Sr2CuO2Cl2 (I4/mmm): theory against experiment

### Band gap
| source | value | notes |
|---|---|---|
| r²SCAN+U | 1.21 eV | calculated |
| DFT (PBE) | 0.00 eV | calculated |
| DFT (PBEsol) | 0.00 eV | calculated |
| r²SCAN+D4 | 0.58 eV | calculated |
| PBE0 | 3.50 eV | calculated |
| B3LYP | 2.55 eV | calculated |
| DFT (r2SCAN) | 0.58 eV | calculated |
| LAK | 0.00 eV | calculated |
| hybrid DFT (HSE06) | 2.74 eV | calculated |
| HSEsol | 2.65 eV | calculated |
| DFT (LDA) | 0.00 eV | calculated |
| BLYP | 0.00 eV | calculated |
| rev-vdW-DF2 | 0.00 eV | calculated |
| SCAN+rVV10 | 0.00 eV | calculated |
| lab | 2.0 eV | optical gap, roughly, at the peak of the charge-transfer exciton, at an unstated temperature, from the optical absorption spectrum |

### Electronic dielectric constant
| source | value | notes |
|---|---|---|
| HSE06+D3 | 3.82 | calculated |
| r²SCAN with independent particles and r²SCAN's gap, on the r²SCAN structure | 5.4 | calculated |
| B3LYP | 3.8 | calculated |
| r²SCAN shifted to the HSE06 gap | 3.87 | calculated |
| PBE0 | 3.68 | calculated |
| r²SCAN with independent particles and G0W0's gap, on the r²SCAN structure | 4.48 | calculated |
| hybrid DFT (HSE06) | 3.7 | calculated |
| r²SCAN with independent particles and HSE06's gap, on the r²SCAN structure | 3.87 | calculated |
| HSEsol | 3.86 | calculated |
| lab | 3.8 | quoted experimental value |

### Volume
| source | value | notes |
|---|---|---|
| r²SCAN0 | 17.51 Å³/atom | calculated |
| DFT (PBEsol) | 17.21 Å³/atom | calculated |
| DFT (r2SCAN) | 17.68 Å³/atom | calculated |
| r²SCAN+D4 | 17.47 Å³/atom | calculated |
| PBE+D3 | 17.47 Å³/atom | calculated |
| revPBE+D3 | 17.49 Å³/atom | calculated |
| MACE-MPA-0 (machine-learned potential) | 18.41 Å³/atom | calculated |
| DFT (LDA) | 16.37 Å³/atom | calculated |
| PBE0 | 17.88 Å³/atom | calculated |
| hybrid DFT (HSE06) | 17.94 Å³/atom | calculated |
| r²SCAN+U | 17.7 Å³/atom | calculated |
| DFT (PBE) | 18.36 Å³/atom | calculated |
| B3LYP | 18.84 Å³/atom | calculated |
| HSE06+D3 | 16.89 Å³/atom | calculated |
| lab | 17.63 Å³/atom | diffraction |